DFT results

Q: What does DFT-PBEsol give for Mn₃Al₂B₂ in Cmmm (ferromagnetic order)?
A: The V/N is 9.8 Å³/atom.

Task: estimate the DFT (LDA) result for K₂NiBr₄ in I4/mmm (remark: doubtful).
Answer: V/N 26.6 Å³/atom

Q: What does DFT-HSE06 give for Ga7PAs4Sb2 in R3m?
A: The V/N is 24.2 Å³/atom.

Experiment gives InN (P63mc) a volume of 15.39 Å³/atom (diffraction).
Task: estimate the rVV10 result for zinc-blende InN.
Answer: V/N 16.4 Å³/atom

Q: What does DFT-PBEsol give for Au₂Al₃ in P3̄m1?
A: The V/N is 17.7 Å³/atom.

Q: What does optB88-vdW give for zinc-blende IrN?
A: The V/N is 12.6 Å³/atom.

Q: What does HISS give for TiNbAs in P4/nmm?
A: The V/N is 16.0 Å³/atom.

Task: estimate the PET-MAD-S 1.6+D3(BJ) (machine-learned potential) result for In4S4TeSe in Cm.
Answer: V/N 24.4 Å³/atom

Experiment gives TiPt3 (P-3m1) a volume of 14.61 Å³/atom (diffraction).
Task: estimate the DFT-r2SCAN result for D024 TiPt3 in P63/mmc.
Answer: V/N 15.1 Å³/atom

Q: What does SevenNet-l3i5 (machine-learned potential) give for HgGeTe in C2/m (at 1 GPa) (remark: doubtful: it relaxed to a cell whose proportions differ from the given one's by over 8%)?
A: The V/N is 31.5 Å³/atom.

Q: What does DFT-PBE give for Sc₂CoSi₂ in C2/m?
A: The V/N is 16.2 Å³/atom.

Task: estimate the DFT-r2SCAN result for Sr₂Ge₃Se₈ in C2/m (under an applied pressure of 4 GPa).
Answer: V/N 25.1 Å³/atom

Q: What does BEEF-vdW give for ZrMoNi2Ge4 in P4mm?
A: The V/N is 15.5 Å³/atom.

Experimentally, unstrained SiC (51-layer polytype, R3m) has a volume of 10.34 Å³/atom (diffraction).
Task: estimate the EDIP (force field) result for 21H-SiC in P3m1 (-1.5% biaxial strain in the (0001) plane).
Answer: V/N 10.1 Å³/atom

Task: estimate the DFT-r2SCAN result for BaSr₂RuSb₂O₆ in P3m1 (biaxially strained by +1% in the (0001) plane).
Answer: V/N 16.2 Å³/atom

Task: estimate the DFT-r2SCAN result for IrCuAl₆ in P6̄m2.
Answer: V/N 15.2 Å³/atom